First-principles data

| formula | symmetry | system | functional | remark | result | experimental value |
|---|---|---|---|---|---|---|
| low-temperature monoclinic BaBiO3 | P21/c, no. 14 | - | DFT-r2SCAN | - | minimum first-shell coordination distance d_min of Bi 2.132 Å; distance from Bi to its farthest first-shell neighbor 2.305 Å | - |
| HfSnS2Te2 | Imma | +1.2% biaxial strain in the (001) plane | DFT-r2SCAN | - | density of states within about 0.4 eV of the Fermi energy 0.262 states/eV per atom; strain energy 1.146 meV atom⁻¹; ⟨σ∥⟩ (tension positive) 0.574 GPa | - |
| PdO2F2 | P-1, no. 2 | +2.4% biaxial strain in the (100) plane, other dimensions held | HSE06+D3(BJ) | - | calculated minimum direct band gap 2.147 eV | - |
| YCr2Ge2 | I4/mmm | - | SCAN | doubtful: it includes the strain energy of another functional's geometry | enthalpy of formation -0.6 eV/atom | - |
| YRh2B2C | I4/mmm, no. 139 | at 20 GPa | r²SCAN+SOC | - | calculated bandgap 0.0 eV | - |
| ScV2 intermetallic | P6/mmm, no. 191 | +2% biaxial strain in the (0001) plane | optPBE-vdW | - | density of states within about 0.2 eV of the Fermi energy 1.030 states/eV per atom; Fermi-surface average of vF 2.701 10⁵ m/s; ⟨σ∥⟩ (tension positive) 4.555 GPa | - |
| Pd5Ag4 intermetallic | I4/m, no. 87 | - | DFT-r2SCAN | - | average volume per atom 16 Å³ per atom | - |
| cubic Rb2KYF6 | - | - | SevenNet-0 (machine-learned potential) | without LO-TO splitting | maximum zone-center phonon frequency (no LO-TO splitting) 486 cm⁻¹ | - |
| GaAl4N2P3 | R3m | +1.6% biaxial strain in the (10-10) plane | BEEF-vdW | - | calculated bandgap 0.0 eV | - |
| Cu9Hg2Ge | P4/mmm | - | DFT-HSE06 | - | average volume per atom 14 Å³ per atom | - |
| YTa7O19 (yttrium tantalum oxide) | P-6c2, no. 188 | +1% biaxial strain in the (0001) plane | DFT-r2SCAN | - | average volume per atom 12 Å³ per atom | - |
| LiH3N3C3Se3Cl | R3m, no. 160 | - | DFT-PBEsol | - | frequency of the lowest Γ-point optical mode (negative values denote imaginary frequencies) -68.60 cm⁻¹ | - |
| Ruddlesden–Popper Sr3V2O7 | - | at 1.5 GPa | MS-B86bl | - | net magnetic moment μ 0.2 μB per atom | - |
| CrAu5 | C2/m | - | LAK | - | density of states within about 0.4 eV of the Fermi energy 0.341 states/eV per atom; maximum atom-resolved spin moment 3.915 Bohr magnetons | - |
| LiNbS3 (lithium niobium sulfide) | R-3, no. 148 | - | DFT-PBEsol | doubtful | low-frequency dielectric constant 48 | - |
| BaSi2 (barium silicide) | P4332, no. 212 | -0.75% biaxial strain in the (001) plane | DFT-r2SCAN | - | crystallographic density Dx 4.242 g cm⁻³; mean nearest-neighbour distance 2.750 Å; minimum first-shell coordination distance d_min of Si 2.439 Å; distance from Si to its farthest first-shell neighbor 2.445 Å; relative change in the (001) interplanar spacing 0.619 % | unstrained BaSi2 (orthorhombic BaSi2 type, Pnma): density 3.68 g/cm³ |
| BiVCl6 (bismuth vanadium chloride) | R-3, no. 148 | - | PBEsol+DMFT | - | maximum dynamically screened moment of a d shell in the paramagnetic state 2.014 Bohr magnetons; largest instantaneous d-shell magnetic moment 2.241 Bohr magnetons | - |
| V4MoIr5 intermetallic | P4/mmm, no. 123 | - | MACE-MPA-0 (machine-learned potential) | - | average volume per atom 14 Å³ per atom | - |
| In2CuCrS4 (indium copper chromium sulfide) | Amm2, no. 38 | - | DFT-HSE06 | - | calculated bandgap 0.0 eV | - |
| Rb3AlF6 | I4/mmm | - | DFT-HSE06 | - | crystallographic density Dx 3.527 g cm⁻³; mean nearest-neighbour distance 2.093 Å; lattice parameter a 6.337 Å; unit cell dimension c 9.316 Å; d_avg (Rb site to first-shell neighbours) 2.717 Å | - |
| Tl2NbO3F | I4mm, no. 107 | -1.5% uniaxial strain along [100], other dimensions held | SCAN+rVV10 | - | hole effective mass (harmonic mean over directions) 1.666 m_0 | - |
| GeSiC3 | R3m, no. 160 | - | rev-vdW-DF2 | - | average volume per atom 11 Å³ per atom | - |
| Y3Sc3Al2N8 (yttrium scandium aluminum nitride) | R3m, no. 160 | - | DFT-r2SCAN | - | electron band mass 0.31 m_0 | - |
| AgAl3P2Se2 | P-4m2, no. 115 | - | DFT-r2SCAN | - | electron band mass 0.40 m_0 | - |
| NaUO4 | R-3m | +2.4% biaxial strain in the (0001) plane | DFT-r2SCAN | - | average volume per atom 14 Å³ per atom | unstrained NaUO4 (R-3m): volume 13.28 Å³/atom (diffraction) |
| Cs3BiO4 (cesium bismuth oxide) | Imm2, no. 44 | - | DFT-HSE06 | - | calculated bandgap 3.7 eV | - |
| Ba3BiAs4 (barium bismuth arsenide) | Immm, no. 71 | +2.25% uniaxial strain along [001], other dimensions held | DFT-r2SCAN | - | strain energy 3.403 meV atom⁻¹; uniaxial stress (+ tensile, − compressive) 1.444 GPa | - |
| Ba4Pd intermetallic | Pm-3m, no. 221 | on the lattice of Ba4Ni | WC | - | density of states within about 0.2 eV of the Fermi energy 0.855 states/eV per atom | - |
| Sc2GeTe4 | I-4m2, no. 119 | - | rSCAN | doubtful: it includes the strain energy of another functional's geometry | enthalpy of formation -0.9 eV/atom | - |
| BaAg2MnS4 (barium silver manganese sulfide) | I222, no. 23 | +1.5% shear strain between [001] and [100] | SevenNet-0 (machine-learned potential) | doubtful: it relaxed to a cell whose proportions differ from the given one's by over 8% | strain energy 0.158 meV atom⁻¹; tangential stress 0.146 GPa | - |
| C10H10Fe | P21/c, no. 14 | - | HSE06+D3 | - | calculated bandgap 4.8 eV | - |
| Si3Sn | Fm-3m | - | DFT-r2SCAN | - | density of states within about 0.2 eV of the Fermi energy 0.507 states/eV per atom; Fermi-surface average of vF 13.60 10⁵ m/s | - |